We ran r2SCAN+rVV10 on alpha-Na2S2 in P-62m and found that its V/N is 22 Å³ per atom. Experimentally, Na2S2 (R-3m) has a volume of 26.23 Å³/atom (diffraction).

We ran r2SCAN on GdBiO3 in Ama2 and found that its V/N is 18 Å³ per atom.

When BaEr3Co7Si7 in P4/nmm is calculated with r2SCAN, the V/N is 16 Å³ per atom.

We ran r2SCAN on ZnRe2N4 in P63/mmc and found that its V/N is 11 Å³ per atom.

When Ca14Ac7P6NI28 in P1 is calculated with r2SCAN, the V/N is 39 Å³ per atom.

We ran r2SCAN on Ta13O33 in P2/m and found that its V/N is 12 Å³ per atom.

When Mg5Rh4Hg2 in I4/mmm is calculated with r2SCAN, the V/N is 16 Å³ per atom.

We ran r2SCAN on Sn2Cl3F5 in C2/c and found that its V/N is 25 Å³ per atom.

We ran r2SCAN on Na3GaSiO5 in Pna21 and found that its V/N is 13 Å³ per atom.

When AgCuSiS3 in Cc is calculated with HSE06, the V/N is 20 Å³ per atom.

When RhAl in P213 is calculated with r2SCAN, the V/N is 14 Å³ per atom.

We ran optB86b-vdW on ordered Ta0.5Nb0.5TeS in P-3m1 and found that its V/N is 23 Å³ per atom.

When GdAg24InRh6F48 in P-1 is calculated with r2SCAN, the V/N is 14 Å³ per atom.

We ran r2SCAN+rVV10 on Ag4Mg14InSbTe20 in I-4 and found that its V/N is 33 Å³ per atom.

When CaRh2Sn in Fm-3m is calculated with r2SCAN, the V/N is 17 Å³ per atom.

When half-Heusler NbRuSb in F-43m is calculated with r2SCAN+rVV10, the V/N is 19 Å³ per atom.

When Na8Al6HSi6O26F in P1 is calculated with r2SCAN, the V/N is 14 Å³ per atom.

We ran r2SCAN on MgHfPtZn in F-43m and found that its V/N is 16 Å³ per atom.

We ran r2SCAN+rVV10 on ThMo6S8 in R-3 and found that its V/N is 18 Å³ per atom.

We ran r2SCAN+rVV10 on Cs5Th10Ga24 in Pmm2 and found that its V/N is 29 Å³ per atom.

We ran HSE06 on HfSnN2 in R3m and found that its V/N is 16 Å³ per atom.

We ran r2SCAN+rVV10 on ThPa3C4 in P4/mmm and found that its V/N is 17 Å³ per atom.

We ran r2SCAN on Ti3Cu2C2 in R-3m and found that its V/N is 12 Å³ per atom.

When Ra2Ba2O(O2)3 in Pmma is calculated with r2SCAN+rVV10, the V/N is 19 Å³ per atom.